{"compound": "t-selenium", "method": "vdW-DF2", "V/N [Å^3/atom]": 31.2, "measured": "volume = 26.10 Å³/atom (diffraction)"}
{"compound": "K3Li2Nb5O15", "space_group": "P4/mbm", "method": "r2SCAN+rVV10", "calculated electronic band gap [eV]": 2.19, "measured": "K3Li2Nb5O15 (P4bm): band gap = 3.2 eV (298 K)"}
{"compound": "CdZn5Se4Te2", "space_group": "P31m", "method": "r2SCANh", "calculated direct band gap [eV]": 1.936}
{"compound": "SrAg2GeS3Se", "space_group": "P21", "method": "GGA-PBEsol", "remark": "doubtful: the gap is so narrow that the bands may be inverted", "m_e* [m_e]": 0.24}